Simulation summary

Compound & Space group & measured & Functional & a-axis length [Å] & c lattice constant [Å] \\
\hline
NaBH4 & P42/nmc & a = 4.332, c = 5.869 Å (10 K, neutron powder diffraction) & r2SCANh & 4.294 & 5.796 \\